TaO(BO3) [Imma, orthorhombic] was studied in r2SCAN+rVV10, where its formation energy equals -2.84 eV per atom.

CrGe3Te5 [P3m1] was studied in r2SCAN+rVV10, where its shear modulus equals 19 GPa and its Young's modulus equals 49 GPa.

NaFe2Ni [Cmcm] was studied in r²SCAN, where its net magnetic moment equals 0.00 μB per atom.

Within r²SCAN, a (1 0 -2) slab of Ti2GaGeC [P21/m, monoclinic] is found to have a work function of 4.39 eV.

Within r2SCAN0, SrPtF6 [R-3, rhombohedral] is found to have a net magnetic moment of 0.00 μB per atom.

Na4Sn3GeP4 [P3m1, trigonal] was studied in HSE06, where its calculated band gap equals 1.01 eV.

Within HSE06, ZnAl2P2S [P3m1, trigonal] is found to have a calculated band gap of 2.64 eV.

TeSe5 [C2] was studied in r2SCAN+rVV10, where its shear modulus equals 12 GPa and its Young's modulus equals 31 GPa.

Within r2SCAN+rVV10, CuGe2SiSbTe [P3m1, trigonal] is found to have a shear modulus of 31 GPa and a Young's modulus of 81 GPa.

ZnInSbTe [R3m, rhombohedral] was studied in r2SCAN+rVV10, where its shear modulus equals 22 GPa and its Young's modulus equals 58 GPa.

Within r²SCAN, a (2 2 1) slab of LuSc2WRu4 [P4/mmm, tetragonal] is found to have a work function of 3.58 eV.

La3AlO6 [Pnma, orthorhombic] was studied in HSE06, where its calculated least direct gap equals 5.48 eV, its density equals 5.29 g/cm³ and its energy above competing phases equals 67 meV/atom.

Ti3MoTe3O2F16 [P1] was studied in DD-r2SCANH with spin-orbit coupling, where its excess of the least direct gap over the band gap by DD-r2SCANH equals 0.01 eV.

Within r2SCAN+U, Sc3TiO6 [Ia-3, cubic] is found to have a bulk modulus of 186 GPa.

Within HSEsol, Cd3ZnTe4 [P-43m, cubic] is found to have a calculated least direct gap of 1.64 eV, a density of 5.85 g/cm³ and an energy above competing phases of 7 meV/atom.

Within r2SCAN+rVV10, GeSe (germanium selenide) [P213, cubic] is found to have a calculated least direct gap of 0.84 eV. In the lab, GeSe (Pnma) shows a smallest direct gap of 1.15 eV (single crystal, room-temperature absorption).

Within HSE06, Cd2Au2O7 [Imma, orthorhombic] is found to have a calculated band gap of 1.74 eV.

WMoSe4 [Pm, monoclinic] was studied in r2SCAN+rVV10, where its bulk modulus equals 50 GPa.

Within r2SCAN+rVV10, a (1 0 0) slab of AgCdBeBS4 [I-4, tetragonal] is found to have a surface energy of 0.90 J/m².

ZnBeTe2 [R3m, rhombohedral] was studied in HSE06+D3, where its calculated least direct gap equals 3.11 eV, its calculated band gap with spin-orbit coupling equals 2.13 eV, its density equals 5.62 g/cm³ and its energy above competing phases equals 38 meV/atom.

A (1 0 3) slab of SrIr2As2 [I4/mmm, tetragonal] was studied in r²SCAN, where its work function equals 3.91 eV.

Within r²SCAN, Y3ZrTiPt3 [P-31m] (remark: the magnetic order is undecided) is found to have a net magnetic moment of 0.00 μB per atom.

Within r2SCAN+rVV10, Ag [C2/m] is found to have a density of 9.74 g/cm³, an energy above competing phases of 72 meV/atom, a cohesive energy of 3.10 eV/atom and a states at Fermi level of 0.27 per eV per atom. Experimentally, Ag (Fm-3m) has a density of 10.5 g/cm³ (bulk). Experimentally, Ag (ccp) has a cohesive energy of 2.96 eV per atom (heat of atomization at 298 K).

Sr2YNbO6 [P21/c] was studied in HSE06, where its calculated least direct gap equals 4.92 eV. As measured, it has a band gap of 3.9 eV (powder, diffuse reflectance).